LiNbO3-type ZnGeO3 (R3c) by r2SCAN+D3(BJ)-ATM → computed electronic band gap 2.5 eV
rock-salt MgSe by DD-RSH-CAM → computed electronic band gap 2.9 eV; vs experimental value: MgSe (zinc blende, F-43m): band gap 4.05 eV (300 K)
1T-HfS2 (P-3m1), at 1 GPa by DFT-LDA → computed electronic band gap 0.4 eV; vs experimental value: HfS2 (1T octahedral layered, P-3m1) at ambient pressure: band gap 1.96 eV
rhombohedral Ag3 Cu1 Mg1 Sc1 (R3m) by r2SCAN meta-GGA → computed electronic band gap 0.0 eV
rhombohedral Ag1 Sc1 Se2 (R3m) by N12-SX → computed electronic band gap 1.7 eV
L12 NbRu3 (Pm-3m), -2.4% biaxial strain in the (111) plane, other dimensions held by HSE06 hybrid DFT → computed electronic band gap 0.0 eV; vs experimental value: unstrained NbRu3 (phase not stated): band gap 0 eV (a metal, no gap)
monoclinic Cu2GeS3 (Cc), +0.8% uniaxial strain along [001] by DFT (PBEsol) (remark: doubtful: the gap is so narrow that the bands may be crossed or inverted) → computed electronic band gap 0.1 eV; vs experimental value: unstrained Cu2GeS3 (Cc): band gap 1.65 eV (powder, 295 K, quantum-efficiency edge)
L21-Ni2TiAl by HSE06 hybrid DFT → computed electronic band gap 0.0 eV; vs experimental value: band gap 0 eV (Heusler, a metal, no gap)
trigonal Al2 Ba1 Ga2 O8 Sr1 (P-3) by DSH → computed electronic band gap 7.4 eV
tetragonal Ca4 O5 Zn1 (I4), +5.4% shear, axes [001] and [110] by vdW-DF-cx → computed electronic band gap 3.2 eV
monoclinic Bi1 In1 S3 (P21/m) by HSE06 hybrid DFT → computed electronic band gap 2.0 eV; vs experimental value: Bi1 In1 S3 (Pnma): band gap 1.3 eV (film, 500 nm, optical absorption)
TiNiGa (P-62m), +1% biaxial strain in the (10-10) plane, other dimensions held by HSE06 hybrid DFT → computed electronic band gap 0.0 eV